Q: What does r2SCAN+rVV10 give for a random alloy of Pt0.619W0.381Se2 (space group P-3m1)?
A: The cell volume per atom is 22 A^3/atom.

Q: What does r2SCAN give for a random alloy of YPd0.238Ni0.762Al (space group P-62m)?
A: The cell volume per atom is 18 A^3/atom.

Task: estimate the r2SCAN+rVV10 result for NbSe6Zr2 (space group C2/m, #12).
Answer: cell volume per atom 25 A^3/atom

Q: What does r2SCAN give for a random alloy of Cu2Si0.25Ge0.75Se3 (space group Cc, #9)?
A: The cell volume per atom is 21 A^3/atom.

Task: estimate the r2SCAN+U result for a random alloy of W0.25Rh0.75O2 (space group P42/mnm, #136).
Answer: cell volume per atom 11 A^3/atom

Q: What does r2SCAN give for a random alloy of Ca(Ni0.75Co0.25)2Ge2 (space group I4/mmm, #139)?
A: The cell volume per atom is 16 A^3/atom.

Q: What does r2SCAN give for LaP2Ru2 (space group I4/mmm, #139)?
A: The cell volume per atom is 18 A^3/atom.

Task: estimate the r2SCAN result for HfN4Ti4 (space group I4/m, #87).
Answer: cell volume per atom 11 A^3/atom

Q: What does r2SCAN give for a random alloy of Ru0.75Ti0.25O2 (space group P42/mnm)?
A: The cell volume per atom is 11 A^3/atom.

Task: estimate the r2SCAN+rVV10 result for GaHgSbTe (space group R3m, #160).
Answer: cell volume per atom 31 A^3/atom

Measurements on Bi8Te9 (R-3m) find a volume of 34.02 Å³/atom (diffraction).
Task: estimate the r2SCAN+rVV10 result for Bi8Te9 (space group R-3m, #166).
Answer: cell volume per atom 35 A^3/atom

Q: What does r2SCAN+rVV10 give for Sr3ZnGa (space group Cmcm)?
A: The cell volume per atom is 33 A^3/atom.

Task: estimate the r2SCAN+rVV10 result for ThHTeBr (space group R3m).
Answer: cell volume per atom 26 A^3/atom

Task: estimate the r2SCAN result for a random alloy of Sc3InN0.75C0.25 (space group Pm-3m, #221).
Answer: cell volume per atom 18 A^3/atom

Q: What does r2SCAN+rVV10 give for a random alloy of HgZnTe (74.3% Hg) (space group F-43m, #216)?
A: The cell volume per atom is 33 A^3/atom.

Task: estimate the r2SCAN+rVV10 result for TaTeS (space group P21/m).
Answer: cell volume per atom 23 A^3/atom

Q: What does r2SCAN+rVV10 give for Cl6Cs2LuRb (space group Fm-3m, #225)?
A: The cell volume per atom is 35 A^3/atom.

Task: estimate the r2SCAN+rVV10 result for GeSiTe3 (space group P-31m).
Answer: cell volume per atom 29 A^3/atom

Task: estimate the r2SCAN result for a random alloy of CuIn0.125B0.875Se2 (space group I-42d).
Answer: cell volume per atom 18 A^3/atom

Q: What does r2SCAN give for a random alloy of (Ta0.25Nb0.75)2O5 (space group C2/c, #15)?
A: The cell volume per atom is 12 A^3/atom.

Q: What does r2SCAN give for Ba2Cu3VS6 (space group C2/c)?
A: The cell volume per atom is 22 A^3/atom.

Task: estimate the r2SCAN result for a random alloy of Te0.75Se0.25O3 (space group R-3c, #167).
Answer: cell volume per atom 11 A^3/atom

Measurements on MoAs2 (C2) find a volume of 16.77 Å³/atom (diffraction).
Task: estimate the r2SCAN result for molybdenum diarsenide (space group C2/m, #12).
Answer: cell volume per atom 17 A^3/atom

Q: What does r2SCAN+rVV10 give for AsCaClZn (space group R-3m, #166)?
A: The cell volume per atom is 23 A^3/atom.

Q: What does r2SCAN give for SeSiTh (space group I4/mmm, #139)?
A: The cell volume per atom is 24 A^3/atom.

Q: What does r2SCAN give for Be2MgS3 (space group Cc, #9)?
A: The cell volume per atom is 17 A^3/atom.

Q: What does r2SCAN+rVV10 give for a random alloy of Pb0.933Rh0.067Se (space group Fm-3m, #225)?
A: The cell volume per atom is 28 A^3/atom.

Task: estimate the r2SCAN result for a random alloy of Ta0.75Hf0.25B2 (space group P6/mmm, #191).
Answer: cell volume per atom 9 A^3/atom

As measured, InVO4 (Cmcm) has a volume of 13.53 Å³/atom (diffraction).
Task: estimate the r2SCAN result for InVO4 (space group Cmcm).
Answer: cell volume per atom 14 A^3/atom

Q: What does r2SCAN give for a random alloy of BaZr0.5Si0.5(PO4)2 (space group C2/m, #12)?
A: The cell volume per atom is 14 A^3/atom.

Q: What does r2SCAN give for BiS2Sc4 (space group Cmcm, #63)?
A: The cell volume per atom is 21 A^3/atom.

Q: What does r2SCAN give for HgScSmTl (space group F-43m, #216)?
A: The cell volume per atom is 25 A^3/atom.